Calculated properties

Within rVV10, C5Cl3BrOS (P21/c, No. 14) is found to have a heat of formation of -0.23 eV per atom.
C2H16B9N (P21, No. 4) was studied in rVV10, where its heat of formation equals -0.10 eV per atom.
Ge3Sn4 (P-3m1, No. 164) was studied in r²SCAN, where its heat of formation equals 0.26 eV per atom.
BiTe (Fm-3m, No. 225) was studied in GGA-PBEsol, where its heat of formation equals -0.07 eV per atom. In the lab, BiTe (P-3m1) shows a formation enthalpy of -34 kJ/mol (298 K, EMF of concentration cells).
Within optPBE-vdW, Rh2I5Br (Cm) is found to have a heat of formation of -0.63 eV per atom.
Within MACE-MPA-0 (machine-learned potential), Zr7Rh6 (R-3m, No. 166) is found to have a heat of formation of -0.68 eV per atom.
Within BLYP, ZrCuGe (P4/nmm, No. 129) is found to have a heat of formation of -0.47 eV per atom.
Within DFT-LDA, MnPd8 (I4/mmm, No. 139) (magnetic ordering: ferromagnetic) (remark: doubtful: it includes the strain energy of another functional's geometry) is found to have a heat of formation of -0.04 eV per atom.
HfNb2Ga4 (Immm, No. 71) was studied in SG4, where its heat of formation equals -0.39 eV per atom.
Within GGA-PBEsol, LaNi4Al (Cmmm, No. 65) is found to have a heat of formation of -0.46 eV per atom. In the lab, LaNi4Al (P6/mmm) shows a formation enthalpy of -58.6 kcal/mol (aluminum solution calorimetry).
Within r2SCAN+rVV10, Ge2SnS3Se3 (P3m1, No. 156) is found to have a heat of formation of -0.32 eV per atom.
CsTlCu2Br4 (I222) was studied in PET-MAD-S 1.6+D3(BJ) (machine-learned potential), where its heat of formation equals -1.01 eV per atom.
In2GaBSb4 (I-42m, No. 121) was studied in HSE, where its heat of formation equals 0.02 eV per atom.
Within RPA@PBEsol, CrRh2Sn (Fm-3m) (remark: doubtful: it includes the strain energy of another functional's geometry) is found to have a heat of formation of -0.34 eV per atom.
Within DFT-LDA, NiCuAl4 (P3m1) (remark: doubtful: it includes the strain energy of another functional's geometry) is found to have a heat of formation of -0.18 eV per atom.
PbZrP2O8 (C2/m, No. 12) was studied in SevenNet-0 (machine-learned potential), where its heat of formation equals -2.48 eV per atom.
Within HSE, Ir4NiCu5 (P3m1, No. 156) (remark: doubtful: it includes the strain energy of another functional's geometry) is found to have a heat of formation of 0.09 eV per atom.
Within HSE, Pb3Sn2S2Te3 (R3m, No. 160) is found to have a heat of formation of -0.40 eV per atom.
Within r²SCAN, Sc2Ti2BiSb (Cmmm, No. 65) is found to have a heat of formation of -0.65 eV per atom.
Within GGA-PBEsol, CaSiH6 (R-3, No. 148) is found to have a heat of formation of -0.17 eV per atom.
Within MACE-MPA-0 (machine-learned potential), Mn2Pd4InP (R-3m, No. 166) is found to have a heat of formation of -0.31 eV per atom.
Hf4AuHgC2 (P-6m2, No. 187) was studied in MS-B86bl, where its heat of formation equals -0.74 eV per atom.
Within r²SCAN, Ni4B (R-3m) is found to have a heat of formation of 0.00 eV per atom.
MgV2B6 (P6/mmm, No. 191) was studied in RPA@r2SCAN, where its heat of formation equals -0.52 eV per atom.